DFT results

With GGA-PBEsol, we obtain for SnGe (space group P63mc) a volume of 28.5 Å³ per atom. With GGA-PBE, we obtain for PbLaNi2S6 (space group Fm-3m) a volume of 19.2 Å³ per atom. With MACE-MPA-0 (machine-learned potential), we obtain for trigonal Sr3SnSe (space group P3m1) a volume of 39.7 Å³ per atom. Calculations on trigonal La2YScO6 (space group P3m1) with GGA-PBE yield a volume of 14.5 Å³ per atom. Calculations on NbAs (space group I41md) with DFT-LDA yield a volume of 17.1 Å³ per atom. In experiments on NbAs (I41md), the volume is 17.39 Å³/atom (diffraction). Calculations on tetragonal NbWAl6 (space group P4/mmm) (under 4 GPa) with r²SCAN yield a volume of 14.9 Å³ per atom. With GGA-PBE, we obtain for 3R-AgNiO2 a volume of 11.7 Å³ per atom. As measured, it has a volume of 11.45 Å³/atom (diffraction). With SevenNet-l3i5 (machine-learned potential), we obtain for AlAgCu2 (space group P2/m) a volume of 14.2 Å³ per atom. Calculations on cubic MoAg6 (space group Fm-3m) (uniaxial strain ε = -0.5% along [111]) with MACE-MPA-0 (machine-learned potential) yield a volume of 19.6 Å³ per atom. With PET-OMAD-S (machine-learned potential), we obtain for Hg3S2Te (space group I-4m2) a volume of 28.2 Å³ per atom. With GGA-PBE, we obtain for NiSb3 (space group Im-3) (-1.5% biaxial strain in the (110) plane) a volume of 24.4 Å³ per atom. Calculations on NiS (space group P42/m) with PET-OMAD-S (machine-learned potential) yield a volume of 14.0 Å³ per atom. Experiment gives NiS (R3m) a volume of 13.96 Å³/atom (diffraction).